Computed values

HfZr₇C₄O (R3m) was studied in PBEsol, where its volume equals 15.2 Å³/atom.
ScAuPd (P4/mmm) was studied in PET-OMAD-S (machine-learned potential), where its volume equals 17.1 Å³/atom.
Ba₂LaCoO₆ (Fm3̄m) (+2% isotropic strain within the (001) plane) was studied in GAM, where its volume equals 15.8 Å³/atom.
XeF2 (I4/mmm) (-1.5% uniaxial strain along [001]) was studied in r²SCAN+D3(BJ), where its volume equals 20.8 Å³/atom.
YGeTaO₆ (P312) (-3% isotropic strain within the (0001) plane) was studied in N12, where its volume equals 11.6 Å³/atom.
Ti₃Ir (Immm) was studied in HSE06, where its volume equals 15.5 Å³/atom. As measured, Ti3Ir (Pm-3n) has a volume of 15.64 Å³/atom (diffraction).
Ir₂Ni₄Sn₂C (P4/mmm) was studied in MACE-MPA-0 (machine-learned potential), where its volume equals 13.1 Å³/atom.
WMo₂Ni₂ (I4mm) was studied in r2SCAN, where its volume equals 13.6 Å³/atom.
Within optB88-vdW, PbH₄ (C2/c) (P = 2 GPa) is found to have a volume of 12.9 Å³/atom.
CoPt₅Zn₄ (P4/mmm) (-0.5% isotropic strain within the (001) plane) was studied in SevenNet-0 (machine-learned potential), where its volume equals 14.5 Å³/atom.
Sr2ZrSnO6 (C2/m) was studied in r2SCAN, where its volume equals 13.6 Å³/atom.
Within GFN1-xTB (tight binding), Ga₂Al₂NAs₃ (P4̄m2) is found to have a volume of 19.7 Å³/atom.